First-principles data

Compound; Space group; Case; Functional; Remark; Result; experiment
Hf3TaS6TeSe; Cm; -; r2SCAN+D3(BJ); -; "density of states N(E) averaged over approximately EF ± 0.4 eV 0.345 states/eV per atom; maximum zone-centre vibrational frequency of the computational cell 329.9 cm-1; energy of mixing ΔE_mix (reference states: Hf3TaS6Se2 and Hf3TaS6Te2, both in space group C2/m) 2.262 meV/atom"; -
Cd2Si2P3Sb; C2; -; DFT (LDA); -; volume per atom 22.4 Å^3/atom; -
NaCaSb; F-43m; -; DFT-HSE06; -; computed Eg^dir 2.449 eV; -
Hf2Zr2O; P-3m1; -; DFT-PBEsol; without LO-TO splitting; maximum zone-center phonon frequency (no LO-TO splitting) 435 cm-1; -
RaSrBr4; R-3m; +1% biaxial strain in the (0001) plane; DFT-HSE06; -; computed electronic band gap 5.21 eV; -
VFe2Si; Fm-3m; at 7.5 GPa; OFR2; -; "density of states N(E) averaged over approximately EF ± 0.2 eV 0.886 states/eV per atom; average Fermi velocity 1.607 10⁵ m/s; electron spin polarization in an energy window around EF 87.22 %; largest atomic spin magnetic moment 0.509 μ_B"; -
ZrNbMo2N4; Pmm2; -; DFT-HSE06; -; density of states N(E) averaged over approximately EF ± 0.2 eV 0.179 states/eV per atom; -
TiNb3S8; C2/m; -; rVV10; -; wavenumber of the lowest-lying optical phonon at the Brillouin zone centre (negative if imaginary) 98.95 cm-1; -
Mg2CdHgZnS5; Cm; -; BLYP+D3(BJ); -; effective mass of electrons 0.19 m0; -
MnNi2O6; P-31m; -; r2SCAN+rVV10; -; net spin moment 0.33 μB per atom; -
HfZrTi2Nb2N6; Amm2; -; HSE12s; -; volume per atom 10.6 Å^3/atom; -
β-Ti3Au; Pm-3n; -; DFT-r2SCAN; -; electrical resistivity at 300 K 44.2 μΩ cm; -
PbHg2ZnS4; R3m; -; DFT-PBEsol; -; effective mass of electrons 0.12 m0; -
MgPd5Se; P4/mmm; -; vdW-DF-cx; -; computed electronic band gap 0.00 eV; -
orthorhombic SnSe; Pnma; +0.8% uniaxial strain along [100]; r2SCAN+rVV10; without LO-TO splitting; maximum zone-center phonon frequency (no LO-TO splitting) 193 cm-1; -
BaAu2GaGe; I-4m2; -; SevenNet-0 (machine-learned potential); -; "single-crystal elastic constant C44 18.09 GPa; Poisson's ratio (Voigt–Reuss–Hill average) 0.390; polycrystalline longitudinal sound velocity 3.022 km/s; shear sound speed (polycrystalline) 1.285 km/s; Debye temperature from elastic constants 149.8 K"; -
ordered Ge0.25Si0.75; Pmma; +1% uniaxial strain along [100]; DFT-r2SCAN; -; computed electronic band gap 0.60 eV; -
NaBa4CuC2O10; I-42m; -; DFT-r2SCAN; -; computed electronic band gap 1.53 eV; -
ZrTiS2Se2; P3m1; -; rVV10; -; wavenumber of the lowest-lying optical phonon at the Brillouin zone centre (negative if imaginary) -55.45 cm-1; -
Ba3MgO; Pm-3m; +1% biaxial strain in the (001) plane; DFT-HSE06; -; computed electronic band gap 0.00 eV; -
VO2; P63/mmc; -; r2SCAN+D3(BJ); -; computed electronic band gap 0.00 eV; VO2 (monoclinic M1, P21/c): band gap 0.6 eV
NbNiCuIn; F-43m; -; BLYP; -; B0 149 GPa; -
Si2GeSn; Cm; -0.5% uniaxial strain along [010]; DFT-r2SCAN; -; "strain energy per atom 0.218 meV/atom; uniaxial tensile stress (negative in compression) -0.578 GPa"; -
InScAl3N5; R3m; -; DFT (LDA); -; volume per atom 11.9 Å^3/atom; -